DFT results

Formula; Space group; Method; Remark; Formation energy [eV per atom]; experimental value
FeB-type manganese monoboride; -; PET-OMat-S (machine-learned potential); -; -0.53; formation enthalpy -75.31 kJ/mol (298 K)
NiIrSi2; #31; GGA-PBEsol; -; -0.68; -
FePt; #221; LDA; not the ground state; 0.05; FePt (P4/mmm): formation enthalpy -45.9 kJ/mol, or -0.238 eV per atom (give or take 0.02)
orthorhombic germanium(II) sulfide; #62; rev-vdW-DF2; -; -0.39; formation enthalpy -69 kJ/mol (orthorhombic)